First-principles data

[SevenNet-l3i5 (machine-learned potential)] rock-salt sodium iodide, under 1.5 GPa: average volume per atom = 32 Å³ per atom [measured: NaI (Fm-3m) at ambient pressure: volume = 33.90 Å³/atom (diffraction)]
[LDA] Hf2HF [P-4m2, #115], under 6 GPa: average volume per atom = 13 Å³ per atom
[PBE] ordered Cd0.25Zn0.75Se [Cm, #8], under 12 GPa: average volume per atom = 21 Å³ per atom
[rev-vdW-DF2] shandite Co3InSnS2, (11-20) biaxial strain, ε = -1.5%: average volume per atom = 16 Å³ per atom
[MACE-MPA-0 (machine-learned potential)] B1 indium(III) nitride: average volume per atom = 13 Å³ per atom [measured: InN (P63mc): volume = 15.39 Å³/atom (diffraction)]
[vdW-DF-cx] CsAgF3 [I4/mcm, #140], (001) biaxial strain, ε = +2.4%: average volume per atom = 18 Å³ per atom [measured: unstrained CsAgF3 (I4/mcm): volume = 17.94 Å³/atom (diffraction)]
[PBEsol] rock-salt indium(III) arsenide [Fm-3m, #225]: average volume per atom = 23 Å³ per atom [measured: InAs (F-43m): volume = 27.79 Å³/atom (diffraction)]
[PBEsol] Sr2ZrRuO6 [I4/m, #87], under 1.5 GPa: average volume per atom = 13 Å³ per atom
[MACE-MPA-0 (machine-learned potential)] Co3Bi2Te2 [C2/m, #12]: average volume per atom = 23 Å³ per atom
[PBE] delafossite CuInO2 [R-3m], -1% biaxial strain in the (0001) plane: average volume per atom = 14 Å³ per atom [measured: unstrained CuInO2 (R-3m): volume = 13.60 Å³/atom (diffraction)]
[PBE] Nb2Co3Ag [R-3m]: average volume per atom = 14 Å³ per atom
[PBEsol] orthorhombic tridymite (silicon dioxide) [C2221, #20], (001) biaxial strain, ε = -0.75%: average volume per atom = 15 Å³ per atom [measured: unstrained SiO2 (C2221): volume = 15.08 Å³/atom (diffraction)]